Calculated properties

Compound & Space group & System & Method & Remark & Result & observed \\
\hline
tetragonal CaCo$_{2}$SiGe & I4mm, No. 107 & - & PBEsol & - & volume 15.1 Å³/atom & - \\
monoclinic Al$_{4}$Se$_{3}$STe$_{2}$ & Cm, No. 8 & - & M11 & - & calculated band-gap energy 7.94 eV & - \\
chalcopyrite CuGaTe$_{2}$ & - & - & r²SCAN & - & harmonic mean of the directional hole effective masses 0.170 m₀ & CuGaTe2 (I-42d): hole mass = 0.65 m_e (powder, doped, 300 K, density-of-states mass from measured Seebeck and Hall data) \\
monoclinic MgCoPtSi$_{2}$ & C2/m, No. 12 & 1 + 1 superlattice & r²SCAN & - & ΔH$_{f}$ -0.43 eV/atom & - \\
VFe2Pt2 & C2/m & - & r²SCAN & doubtful & DOS within ~0.4 eV of E$_{F}$ 0.721 states/eV per atom; spin polarization near the Fermi level -32.45 %; largest on-site spin moment 3.003 μ_B & - \\
cubic AuZn$_{2}$ & Fm$\bar{3}$m, No. 225 & - & rSCAN & - & volume 18.1 Å³/atom & - \\
monoclinic SrAgBiSe$_{3}$ & P2$_{1}$/m, No. 11 & - & HSE06 & - & average distance from Se to its 5 nearest neighbors 2.990 Å & - \\
orthorhombic CaMnO$_{2}$ & Pmmn, No. 59 & 4 + 4 superlattice & HSE06 & not the ground state & largest on-site spin moment 4.583 μ_B & - \\
WC-type MoN & P$\bar{6}$m2, No. 187 & - & LDA & - & calculated band-gap energy 0.00 eV & MoN (hexagonal, ordered, P63mc): band gap = 0 eV (a metal, no gap) \\
monoclinic BaMgO$_{4}$ & C2, No. 5 & - & r²SCAN & - & electron effective mass 1.23 m₀ & - \\
RbKNb2O6 & Amm2 & 2 + 2 superlattice & r²SCAN & doubtful & harmonic mean of the directional hole effective masses 1.636 m₀ & - \\
tetragonal AlAs & P4$_{2}$/mnm, No. 136 & - & PBEsol+D3(BJ) & - & median energy of optical excitations 4.306 eV & - \\
orthorhombic TaNbRu$_{2}$Co$_{2}$Pt$_{2}$ & Pmmm, No. 47 & 2 + 2 superlattice & PBEsol & - & calculated band-gap energy 0.00 eV & - \\
tetragonal BaZnSbF & P4/nmm, No. 129 & - & optPBE-vdW & doubtful: it includes the strain energy of another functional's geometry & ΔH$_{f}$ -1.91 eV/atom & - \\
tetragonal Zr$_{2}$Si & P4/nmm, No. 129 & - & AM05 & - & DOS within ~0.4 eV of E$_{F}$ 0.720 states/eV per atom & - \\
orthorhombic Rb$_{2}$Pt$_{3}$Se$_{2}$S$_{2}$ & Fmm2, No. 42 & 1 + 1 superlattice & PET-OMat-S (machine-learned potential) & - & G$_{H}$ 4.32 GPa; Hill-averaged Young's modulus 12.06 GPa; maximum zone-centre vibrational frequency of the computational cell 328.6 1/cm; polycrystalline Poisson's ratio ν (Hill average) 0.395; polycrystalline P-wave velocity 1.958 km/s; transverse wave speed c$_{T}$ in a polycrystalline solid 0.816 km/s & - \\
tetragonal SrNiRuSi$_{2}$ & I$\bar{4}$m2, No. 119 & - & r²SCAN & - & volumetric mass density 5.750 g cm⁻³; mean nearest-neighbor separation 2.514 Å; lattice parameter along the a axis 4.020 Å; unit cell dimension c 10.85 Å; average distance from Si to its 4 nearest neighbors 2.336 Å & - \\
orthorhombic CdNiSn$_{2}$N$_{4}$ & P222$_{1}$, No. 17 & 2 + 2 superlattice & r²SCAN & - & volumetric mass density 6.677 g cm⁻³; mean nearest-neighbor separation 2.080 Å; lattice parameter along the a axis 4.864 Å; cell parameter along the b axis 9.543 Å; unit cell dimension c 4.977 Å; average distance from Ni to its 4 nearest neighbors 2.055 Å & - \\
orthorhombic AlGaSSe$_{2}$ & Pmm2, No. 25 & 2 + 2 superlattice & PET-OMat-S (machine-learned potential) & - & volume 28.5 Å³/atom & - \\
tetragonal La$_{2}$Rh$_{4}$Si$_{4}$ON & P4/nmm, No. 129 & 2 + 2 superlattice & SevenNet-l3i5 (machine-learned potential) & - & ΔH$_{f}$ -1.19 eV/atom & - \\
orthorhombic Mo$_{2}$SiGe$_{3}$ & Amm2, No. 38 & - & r²SCAN & - & volumetric mass density 8.291 g cm⁻³; mean nearest-neighbor separation 2.636 Å; lattice parameter along the a axis 4.654 Å; cell parameter along the b axis 4.654 Å; unit cell dimension c 8.097 Å; average distance from Mo to its 10 nearest neighbors 2.685 Å & - \\
tetragonal BaSrZn$_{4}$Bi$_{4}$ & P4/mmm, No. 123 & 1 + 1 superlattice & PET-OMat-S (machine-learned potential) & - & bulk modulus 42 GPa & - \\
orthorhombic Mn$_{2}$FeIr$_{2}$CoAlGa & Pmm2, No. 25 & 1 + 1 superlattice & r2SCAN+rVV10 & doubtful: it includes the strain energy of another functional's geometry & ΔH$_{f}$ -0.43 eV/atom & - \\
cubic V$_{6}$AlGa & Pm$\bar{3}$, No. 200 & 1 + 1 superlattice & r²SCAN & - & DOS within ~0.4 eV of E$_{F}$ 1.173 states/eV per atom; spin polarization near the Fermi level -18.18 %; largest on-site spin moment 0.480 μ_B & - \\